{"compound": "CaCl2", "space_group": "Fm-3m", "method": "SCAN", "computed VBM–CBM gap [eV]": 5.37, "observed": "CaCl2 (Pnnm): band gap = 10.5 eV (single crystal, XPS and quantum yield)"}
{"compound": "monoclinic SiGeTeS3", "space_group": "P2", "system": "2 + 2 superlattice", "method": "LDA", "computed VBM–CBM gap [eV]": 1.60}
{"compound": "tetragonal Pd2SrAsP", "space_group": "I4mm", "method": "r2SCAN", "computed VBM–CBM gap [eV]": 0.00}
{"compound": "CaCdCl4", "space_group": "C2/m", "method": "r2SCAN", "computed VBM–CBM gap [eV]": 4.28}
{"compound": "wurtzite gallium(III) antimonide", "method": "r2SCAN", "computed VBM–CBM gap [eV]": 0.39, "observed": "GaSb (P63mc): band gap = 0.84 eV (nanostructure, monochromated valence EELS onset)"}
{"compound": "BiSbTe3", "system": "sheet, two layers, parallel, Te over a deeper Te", "method": "PBE+D3", "computed VBM–CBM gap [eV]": 0.42}
{"compound": "CdSc2Se4", "system": "sheet", "method": "PBEsol", "computed VBM–CBM gap [eV]": 1.24}
{"compound": "orthorhombic BiLa2K2Sb", "space_group": "Imm2", "system": "1 + 1 superlattice", "method": "PBEsol", "computed VBM–CBM gap [eV]": 0.00}
{"compound": "tetragonal Zn2CdMgO4", "space_group": "P4/mmm", "system": "1 + 1 superlattice", "method": "PBE", "computed VBM–CBM gap [eV]": 0.24}
{"compound": "trigonal Ge2NbSiC2Sn2", "space_group": "P3m1", "system": "2 + 2 superlattice", "method": "PBEsol", "computed VBM–CBM gap [eV]": 0.00}
{"compound": "orthorhombic In2Al2As2BiSb", "space_group": "Pmm2", "system": "1 + 1 superlattice", "method": "BLYP+D3(BJ)", "computed VBM–CBM gap [eV]": 0.00}
{"compound": "trigonal silver gallium ditelluride", "space_group": "P3m1", "method": "HSE06", "computed VBM–CBM gap [eV]": 0.00, "observed": "AgGaTe2 (I-42d): band gap = 1.36 eV"}
{"compound": "triclinic SnZrS3Te", "space_group": "P1", "system": "3 + 3 superlattice", "method": "PBE0@PBE", "computed VBM–CBM gap [eV]": 3.08}
{"compound": "CdCl2", "system": "sheet, two layers, parallel, Cl over Cd", "method": "HSE06@PBE", "computed VBM–CBM gap [eV]": 5.09}
{"compound": "molybdenum(IV) telluride", "system": "2D slab, two layers, turned 180°, Te over Te", "method": "HSE06@PBE", "remark": "doubtful: the step to a band edge, which was taken from another method's bands, may not hold here", "computed VBM–CBM gap [eV]": 1.53}
{"compound": "TiMoSe4", "space_group": "P-6m2", "method": "PBE", "computed VBM–CBM gap [eV]": 0.00}
{"compound": "Ga2TeSe", "system": "sheet, two layers, turned 180°, Se over a hollow", "method": "HSE06@PBE", "computed VBM–CBM gap [eV]": 1.48}
{"compound": "orthorhombic Ta2Ti2CN", "space_group": "Cmmm", "system": "1 + 1 superlattice", "method": "WC", "computed VBM–CBM gap [eV]": 0.00}
{"compound": "CsSnClBr2", "space_group": "Pmmm", "method": "r2SCAN", "computed VBM–CBM gap [eV]": 2.02, "observed": "CsSnClBr2 (alloy, Pm-3m): band gap = 2.1 eV (diffuse reflectance)"}
{"compound": "WSSe", "system": "2D slab, two layers, turned 180°, S over a hollow", "method": "HSE06@PBE", "computed VBM–CBM gap [eV]": 1.58}
{"compound": "monoclinic PdNiPt2Si4", "space_group": "Pm", "system": "2 + 2 superlattice", "method": "PBEsol", "computed VBM–CBM gap [eV]": 0.00}
{"compound": "Li2Al2P2IBr", "space_group": "P3m1", "system": "2 + 2 superlattice", "method": "PBEsol", "computed VBM–CBM gap [eV]": 0.00}
{"compound": "SnSSe", "system": "2D slab, two layers, parallel, Se over S", "method": "r2SCAN+D3(BJ)", "computed VBM–CBM gap [eV]": 1.00}
{"compound": "GaInSe2", "system": "2D slab, two layers, turned 180°, Se over In", "method": "HSE06", "computed VBM–CBM gap [eV]": 1.81}